Simulation summary

RbLaCdTe3 (Cmcm) was studied in r2SCAN+rVV10 shifted to the HSE06 gap, where its n$_{a}$(589 nm) equals 2.86, its refractive index n$_{b}$ at 589 nm equals 2.69 and its index of refraction for c-polarized light (589 nm) equals 2.85.

FeLa$_{3}$SiS$_{7}$ (P6$_{3}$) was studied in r2SCAN shifted to the HSE06 gap, where its refractive index for 589 nm light polarised normal to the c axis equals 2.95 and its index of refraction for c-polarized light (589 nm) equals 3.02.

Within r2SCAN+rVV10 shifted to the HSE06 gap, RbBr·H$_{2}$O (Pmma) is found to have a n$_{a}$(589 nm) of 1.52, a refractive index n$_{b}$ at 589 nm of 1.56 and an index of refraction for c-polarized light (589 nm) of 1.54.

Within r2SCAN shifted to the HSE06 gap, Ga$_{2}$SrP$_{2}$ (P2/m) is found to have a refractive index n$_{b}$ at 589 nm of 3.64, a 589 nm refractive index for polarization 17° off the c-axis of 3.71 and an index of refraction at 10° to the a-axis for a wavelength of 589 nm of 3.88.

4H-carborundum was studied in r2SCAN shifted to the HSE06 gap, where its refractive index for 589 nm light polarised normal to the c axis equals 2.55 and its index of refraction for c-polarized light (589 nm) equals 2.60. Experimentally, it has a refractive index of 2.659 (4H, in the basal plane) and a refractive index of 2.7119 (4-layer polytype, at 589.3 nm, along c, 300 K, Shaffer's dispersion data).

CrTl$_{3}$Cs$_{3}$Br$_{8}$ (C2/m) was studied in r2SCAN+U+rVV10 shifted to the HSE06 gap, where its refractive index n for 589 nm light polarised nearly normal to the b–c plane equals 1.78, its refractive index n$_{b}$ at 589 nm equals 1.81 and its 589 nm refractive index for polarization 5° off the c-axis equals 1.81.

C$_{24}$H$_{28}$N$_{2}$O$_{6}$ (P$\bar{1}$) was studied in r2SCAN+rVV10 shifted to the HSE06 gap, where its index of refraction at 15° to the a-axis for a wavelength of 589 nm equals 1.56, its n(589 nm) at 31° from the b axis equals 1.87 and its 589 nm refractive index for polarization 14° off the c-axis equals 1.92.

Within r2SCAN+rVV10 shifted to the HSE06 gap, C$_{3}$H$_{10}$ClN$_{3}$S (P$\bar{1}$) is found to have a 589 nm refractive index for polarization 38° off the c-axis of 1.64, a n(589 nm) at 25° from the b axis of 1.66 and an index of refraction at 29° to the a-axis for a wavelength of 589 nm of 1.95.

InGaSe3 (Cc) was studied in r2SCAN+rVV10 shifted to the HSE06 gap, where its 589 nm refractive index for polarization 29° off the c-axis equals 2.93, its refractive index n$_{b}$ at 589 nm equals 2.96 and its index of refraction at 50° to the a-axis for a wavelength of 589 nm equals 3.06.

Within r2SCAN shifted to the HSE06 gap, TiHfSi$_{2}$O$_{8}$ (I$\bar{4}$m2) is found to have a refractive index for 589 nm light polarised normal to the c axis of 2.04 and an index of refraction for c-polarized light (589 nm) of 2.10.

AuCeKS$_{3}$ (Cmcm) was studied in r2SCAN+rVV10 shifted to the HSE06 gap, where its n$_{a}$(589 nm) equals 3.63, its refractive index n$_{b}$ at 589 nm equals 2.66 and its index of refraction for c-polarized light (589 nm) equals 3.98.

Within r2SCAN shifted to the HSE06 gap, Na3Rh2PuS6 (C2/m) is found to have a n(589 nm) at 43° from the b axis of 2.69, a 589 nm refractive index for polarization 24° off the c-axis of 2.72 and an index of refraction at 36° to the a-axis for a wavelength of 589 nm of 3.05.

Within r2SCAN shifted to the HSE06 gap, AgGaSe$_{2}$O$_{8}$ (C2/m) is found to have a refractive index n$_{b}$ at 589 nm of 1.82, an index of refraction at 31° to the a-axis for a wavelength of 589 nm of 1.82 and a 589 nm refractive index for polarization 29° off the c-axis of 1.88.

Within r2SCAN+rVV10 shifted to the HSE06 gap, DyNa$_{2}$KCl$_{6}$ (R3) is found to have a refractive index for 589 nm light polarised normal to the c axis of 1.65 and an index of refraction for c-polarized light (589 nm) of 1.64.

Within r2SCAN shifted to the HSE06 gap, ZrSrLi$_{2}$O$_{4}$ (I$\bar{4}$2m) is found to have a refractive index for 589 nm light polarised normal to the c axis of 1.86 and an index of refraction for c-polarized light (589 nm) of 1.89.

Within r2SCAN shifted to the HSE06 gap, AlInMnS$_{4}$ (Imma) is found to have a n$_{a}$(589 nm) of 2.57, a refractive index n$_{b}$ at 589 nm of 2.60 and an index of refraction for c-polarized light (589 nm) of 2.59.

Within r2SCAN+U+rVV10 shifted to the HSE06 gap, C$_{8}$H$_{18}$N$_{2}$O$_{12}$Se$_{2}$V$_{2}$ (P$\bar{1}$) is found to have an index of refraction at 35° to the a-axis for a wavelength of 589 nm of 1.66, a 589 nm refractive index for polarization 48° off the c-axis of 1.70 and a 589 nm refractive index for polarization 43° off the c-axis of 1.80.

Within r2SCAN+rVV10 shifted to the HSE06 gap, Rb3Mg2PaSe6 (C2/m) is found to have a refractive index at 589 nm normal to the ab plane of 2.28, a refractive index n$_{b}$ at 589 nm of 2.43 and a n$_{a}$(589 nm) of 2.43.

RhBa$_{2}$O$_{5}$ (Pnma) was studied in r2SCAN shifted to the HSE06 gap, where its n$_{a}$(589 nm) equals 3.63, its refractive index n$_{b}$ at 589 nm equals 4.11 and its index of refraction for c-polarized light (589 nm) equals 3.43.

Within r2SCAN+rVV10 shifted to the HSE06 gap, FrRbH2 (P4/mmm) is found to have a refractive index for 589 nm light polarised normal to the c axis of 1.78 and an index of refraction for c-polarized light (589 nm) of 1.77.

Pu$_{2}$YRb$_{3}$O$_{9}$ (P3m1) was studied in r2SCAN shifted to the HSE06 gap, where its refractive index for 589 nm light polarised normal to the c axis equals 2.29 and its index of refraction for c-polarized light (589 nm) equals 2.31.

Within r2SCAN shifted to the HSE06 gap, tricalcium magnesium disilicate (C2/c) is found to have an index of refraction at 16° to the a-axis for a wavelength of 589 nm of 1.72, a refractive index n$_{b}$ at 589 nm of 1.72 and a 589 nm refractive index for polarization 18° off the c-axis of 1.74. As measured, Ca3MgSi2O8 (merwinite, P21/c) has a refractive index of 1.7 (at 589 nm).

C$_{8}$H$_{8}$N$_{2}$Br$_{2}$ (C2/m) was studied in r2SCAN+rVV10 shifted to the HSE06 gap, where its refractive index n$_{b}$ at 589 nm equals 1.60, its refractive index n for 589 nm light polarised nearly normal to the b–c plane equals 1.74 and its 589 nm refractive index for polarization 9° off the c-axis equals 1.89.

RbMn5S8 (P1) was studied in r2SCAN shifted to the HSE06 gap, where its index of refraction at 28° to the a-axis for a wavelength of 589 nm equals 2.74, its n(589 nm) at 43° from the b axis equals 3.46 and its 589 nm refractive index for polarization 35° off the c-axis equals 3.39.